[DFT-PBE] ordered In0.5Al0.5P0.5Sb0.5 [R3m], biaxially strained by +1.5% in the (0001) plane: lattice strain perpendicular to the (0001) planes = -0.779 %
[HSEsol] Mn2ZnS3 [Immm], +3% uniaxial deformation along [001] (remark: not the ground state): net magnetic moment μ = 1.67 μB per atom
[MACE-MPA-0 (machine-learned potential)] ordered Ti0.25Zr0.75O2 [Amm2]: V/N = 11.5 Å³ per atom
[MACE-MPA-0 (machine-learned potential)] PtNi3Ge4 [R3]: elastic stiffness c44 = 18.12 GPa
[DFT-PBE] InN [F-43m]: a-axis length = 5.052 Å, calculated density = 6.637 g cm⁻³, average nearest-neighbor distance = 2.187 Å, minimum pair distance r_min around In sites = 2.187 Å; vs measured: a = 4.98 Å (3C, 298 K), density 6.97 g/cm³ (cubic, X-ray)
[DFT-PBE] KLaTi2O6 [P4/mmm]: theoretical direct band gap = 2.060 eV
[PET-MAD-S 1.6 (machine-learned potential)] InGa5N6 [P3m1]: V/N = 12.0 Å³ per atom
[DFT-PBEsol] ordered Hf0.25Zr0.75O2 [P4/mmm], 7.5 GPa: a-axis length = 3.542 Å, unit-cell edge length c = 10.02 Å, calculated density = 7.663 g cm⁻³, average nearest-neighbor distance = 2.167 Å, min. O–1NN distance = 2.161 Å, first-shell O bond distance (max.) = 2.173 Å
[optB88-vdW] ZrTi6N7 [C2/m], -1.6% biaxial strain in the (001) plane: near-Fermi-level density of states (DOS, window half-width ≈ 0.4 eV) = 0.406 states/eV per atom
[DFT-PBE] CaCo2O4 [Cmcm] (remark: doubtful: it includes the strain energy of another functional's geometry): formation energy per atom = -1.43 eV/atom
[MACE-MPA-0 (machine-learned potential)] CrZr2N3 [I4/mmm]: V/N = 11.4 Å³ per atom
[DFT-PBE] TaNbVN3 [P3m1], +1.5% uniaxial deformation along [0001] (remark: doubtful): near-Fermi-level density of states (DOS, window half-width ≈ 0.2 eV) = 0.109 states/eV per atom
[PW91] Ag3AuCu2Sn2 [Pm]: near-Fermi-level density of states (DOS, window half-width ≈ 0.2 eV) = 0.277 states/eV per atom
[DFT-PBEsol] Na2BiPO6 [R-3]: V/N = 10.7 Å³ per atom
[LAK] TiO2 [Fd-3m], biaxially strained by -2.4% in the (001) plane (remark: doubtful): mh* (harmonic average over directions) = 1.357 m_0; vs measured: unstrained TiO2 (anatase, I41/amd): hole mass 0.8 m_e (298 K)
[DFT-PBEsol] HgGeSe2, sheet (remark: doubtful: the gap is so narrow that the bands may be crossed or inverted): theoretical electronic band gap = 0.04 eV
[PBE+SOC] Au2Ge2Te5 [P-3m1]: theoretical electronic band gap = 0.00 eV
[DFT-PBE] TbMnHgIn3 [Cmcm]: a-axis length = 4.572 Å, b-axis lattice constant = 17.01 Å, unit-cell edge length c = 7.176 Å
[PBE+D3(BJ)] MoW3S8 [Imm2], -3% biaxial strain in the (010) plane (remark: doubtful): average electron effective mass = 0.44 m_0
[WC] Ti5CN4 [C2/m]: theoretical electronic band gap = 0.00 eV
[DFT-PBE] SrAl2TiO6 [R32]: mh* (harmonic average over directions) = 1.376 m_0
[DFT-PBE] Li2CuTeS3I [Cm]: average electron effective mass = 0.39 m_0
[DFT-r2SCAN] Sn2SiN4 [Fd-3m]: average electron effective mass = 0.21 m_0
[DFT-PBEsol] TiGaSb [Fdd2], biaxially strained by +2.4% in the (010) plane: near-Fermi-level density of states (DOS, window half-width ≈ 0.2 eV) = 0.379 states/eV per atom, elastic strain energy = 10.79 meV atom⁻¹, average of the two in-plane principal stresses (tension taken as positive) = 4.371 GPa
[DFT-r2SCAN] W3Ge2Si4 [I4/mmm]: near-Fermi-level density of states (DOS, window half-width ≈ 0.2 eV) = 0.103 states/eV per atom
[DFT-PBEsol] PbLaTi2O6 [R32]: V/N = 12.0 Å³ per atom
[DFT-PBEsol] Ta4VN5 [P-6m2], biaxially strained by +1.6% in the (0001) plane: V/N = 10.5 Å³ per atom
[DFT-PBE] GaBP2 [P-4m2], 10 GPa (remark: doubtful: so small a gap may close between the k-points): theoretical electronic band gap = 0.07 eV
[DFT-HSE06] KBe2BO3F2 [R32], initial structure: C2: theoretical direct band gap = 8.069 eV; vs measured: optical gap 8.45 eV (UV absorption edge)
[DFT-PBE] rocksalt BaS [Fm-3m], biaxially strained by +1.5% in the (001) plane (remark: without LO-TO splitting): ω_max(Γ) = 147 cm^-1; vs measured: unstrained BaS (Fm-3m): highest zone-centre phonon 150 cm⁻¹ (infrared reflection TO mode)
[DFT-PBEsol] dhcp Al [P63/mmc]: a-axis length = 2.837 Å, unit-cell edge length c = 9.351 Å, calculated density = 2.749 g cm⁻³, average nearest-neighbor distance = 2.837 Å; vs measured: Al (Fm-3m): density 2.7 g/cm³ (cast)
[DFT (LDA)] SnSiGe2O8 [P2/m], +3.38% shear strain between [001] and [010]: average electron effective mass = 0.28 m_0